Computed values

Measurements on SrTiO3 (Pm-3m) find a smallest direct gap of 3.85 eV (spectroscopic ellipsometry at room temperature). When cubic SrTiO3 in Pm-3m is calculated with B3LYP, the calculated direct band gap is 3.914 eV.
We ran HSE06@PBE on a two-dimensional crystal of tungsten ditelluride and found that its calculated band gap is 1.49 eV.
We ran PBEsol on Fe9PtPdNi in #38 (-3% biaxial strain in the (100) plane) and found that its magnetization M is 1.99 μB per atom.
When aluminum monoxycarbide in #187 (at 6 GPa) is calculated with LDA (remark: without LO-TO splitting), the top zone-centre optical mode is 800 cm⁻¹.
When Al4Se3S in #156 is calculated with PET-OMAD-S+D3(BJ) (machine-learned potential) (remark: without LO-TO splitting), the top zone-centre optical mode is 472 cm⁻¹.
We ran Stillinger-Weber (force field) on a two-dimensional crystal of molybdenum ditelluride (-1.6% uniaxial strain in its plane, at right angles to a shortest lattice vector) and found that its strain energy Es is 2.402 meV atom⁻¹ and its uniaxial stress as force per unit width (positive for tension) is -1.304 N/m.
We ran EAM (force field) on TiW in #65 (+2% biaxial strain in the (001) plane) (remark: without LO-TO splitting) and found that its top zone-centre optical mode is 283 cm⁻¹.
When LaAu in #221 is calculated with r²SCAN+rVV10, the cell volume per atom is 26.4 Å3/atom.
We ran PBEsol on K2WBr3I3 in #160 and found that its DOS near EF (about ±0.2 eV) is 1.008 states/eV per atom.
We ran MACE-MPA-0 (machine-learned potential) on Bi2AlFeO6 in #38 and found that its cell volume per atom is 14.3 Å3/atom.
In experiments on NbO2 (I41/a), the volume is 11.72 Å³/atom (diffraction). We ran PBEsol on niobium dioxide in #141 and found that its cell volume per atom is 11.9 Å3/atom.
When Ga3Al2As4Sb in #160 is calculated with PBEsol, the minimum optical phonon frequency ω_min at the Γ point (imaginary modes negative) is 37.98 cm⁻¹.